First-principles data

When cubic CuPd6Te (space group Fm-3m, cubic) is calculated with r2SCAN meta-GGA, the cell volume per atom is 15.4 Å³ per atom. When the (10-1) surface of triclinic Cu2Se2SnTe2Zn (space group P1, triclinic) is calculated with r2SCAN+rVV10, the surface energy σ is 0.55 J/m2. We ran HSE06 hybrid DFT on Te4O9 (space group R-3) and found that its calculated bandgap is 3.61 eV. When cadmoselite (CdSe) is calculated with AMSET without the carriers' screening of phonons (r2SCAN's bands fitted to HSE06's, with spin-orbit coupling), the AMSET hole drift mobility at T = 600 K is 10 cm²/(V s), the AMSET power factor S²σ at optimal hole doping at 600 K is 8.6 μW/(cm K²), the AMSET-predicted Seebeck coefficient α at nh = 10¹⁹ cm⁻³ and T = 600 K is 417 μV K⁻¹, the maximum p-type thermoelectric figure of merit at 600 K (assumed κL) is 0.37, the second-best-axis μp at 600 K computed with AMSET is 10 cm²/(V s) and the hole POP scattering rate at 600 K (undoped crystal) is 185.6 per ps. We ran HSE06 hybrid DFT on monoclinic Ca2S5Sb2 (space group P21/c, monoclinic) and found that its calculated minimum direct band gap is 2.14 eV. We ran r2SCAN+rVV10 on the (02-21) surface of rhombohedral Ga3NO3 (space group R-3m, rhombohedral) and found that its surface energy σ is 1.90 J/m2. When rhombohedral AlRh3Y2 (space group R-3m, rhombohedral) is calculated with r2SCAN meta-GGA, the elastic shear modulus is 50 GPa and the Young's modulus (Y) is 135 GPa. When cubic B3Ca4LiN6 (space group Im-3m, cubic) is calculated with HSE06 with spin-orbit coupling, the n-region electron density-of-states mass mde is 0.41 m₀ and the calculated smallest vertical gap relative to the band gap Eg is 0.84 eV. When Mg4Te3Se (space group P-4m2) (gap: G0W0, wavelength: 589, thickness: 10000) is calculated with an independent-particle absorption spectrum (r2SCAN, shifted to G0W0's gap), the calculated optical absorption edge minus bandgap is 0.06 eV, the 589 nm refractive index is 2.20 and the birefringence (λ = 589 nm) is 0.011. We ran derived from AMSET without the carriers' screening of phonons (r2SCAN's bands fitted to HSE06's, with spin-orbit coupling), and from the phonons' Boltzmann equation (r2SCAN+rVV10) on trigonal Al2Bi4S9 (space group P-3c1, trigonal) and found that its ZT_max (p-type, T = 600 K, κph scaled from 300 K) is 0.217. When triclinic CoHLiO5P (space group P-1, triclinic) is calculated with r2SCAN+U, the crystallographic density Dx is 3.72 g/cm³ and the formation energy with respect to competing phases is 5 meV atom⁻¹. When IrSb (space group P63/mmc) is calculated with DFT (PBEsol), the elastic shear modulus is 63 GPa and the Young's modulus (Y) is 170 GPa. We ran Boltzmann equation in r2SCAN on rhombohedral SeTeZn2 (space group R3m, rhombohedral) and found that its ratio of coherence conductivity κc to total lattice thermal conductivity κL at room temperature (BTE with the r2SCAN functional) is 0.66 %, its highest-to-lowest directional ratio of lattice thermal conductivity κl at room temperature obtained by solving the BTE with r2SCAN force constants is 1.05, its r2SCAN BTE phonon thermal conductivity κph in the direction of poorest heat conduction at room temperature is 10.92 W m-1 K-1, its average relative linewidth ⟨Γ/ω⟩ at room temperature from the r2SCAN phonon Boltzmann equation is 1.05 % and its isotropic average of the lattice thermal conductivity at room temperature at the r2SCAN level is 11.3 W m-1 K-1. We ran r2SCAN+U on rhombohedral FeNi2O24P6Ti3 (space group R3, rhombohedral) and found that its cell volume per atom is 12.0 Å³ per atom. When brownmillerite In2O5Sr2 (space group Ima2, orthorhombic) is calculated with r2SCANh, of the electrons alone, at long wavelengths, the Δn is 0.033 and the optical index n is 1.911. When schafarzikite-type NiO4Sb2 is calculated with r2SCAN+U+rVV10, the cell volume per atom is 14.8 Å³ per atom. Experimentally, it has a volume of 14.79 Å³/atom (diffraction). We ran AMSET without the carriers' screening of phonons (r2SCAN's bands fitted to HSE06's, with spin-orbit coupling) on tetragonal O6Sc2W (space group P42/mnm, tetragonal) and found that its polar optical phonon (POP) fraction of intrinsic electron scattering at 900 K is 99 %, its best-to-worst-axis S²σ ratio at 900 K from AMSET, at the electron concentration that maximizes the best-axis S²σ is 2.1, its maximum n-type power factor along the best axis at 900 K (AMSET) is 3.3 μW/(cm K²), its AMSET n-type conductivity at 900 K for n = 10¹⁹ cm⁻³ is 1 S/cm and its AMSET carrier mobility at an n-type doping level of 10¹⁹ cm⁻³ and T = 900 K is 1 cm²/(V s). When Sc4ZrO (space group R-3m) is calculated with r2SCAN meta-GGA, the elastic shear modulus is 49 GPa and the Young's modulus (Y) is 122 GPa. When B2 FeCo (space group Pm-3m) is calculated with Meep, on r2SCAN, the wire-grid PER at 248 nm is 18.4 dB and the transmission of the wire grid at 248 nm is 48 %. We ran strained cells' levels (r2SCAN, without spin-orbit coupling) on rhombohedral Bi3InSe6 (space group R3m, rhombohedral) and found that its hole deformation potential Ξh is 4.9 eV. We ran r2SCAN meta-GGA on the (001) surface of triclinic Al23B50 (space group P-1, triclinic) and found that its surface energy σ is 2.10 J/m2. When trigonal Nb2O6Ti (space group P321, trigonal) is calculated with r2SCAN meta-GGA, the E_f is -2.94 eV/atom. We ran r2SCAN meta-GGA on monoclinic Gd5Te7 (space group C2/m, monoclinic) and found that its elastic shear modulus is 25 GPa and its Young's modulus (Y) is 63 GPa. We ran Boltzmann equation in r2SCAN+U on triclinic Cu11O26V6 (space group P-1, triclinic) and found that its relative contribution of phonon coherences to the lattice thermal conductivity at room temperature (BTE, r2SCAN+U) is 33.45 % and its mean relative phonon linewidth at room temperature (BTE, r2SCAN+U) is 3.92 %.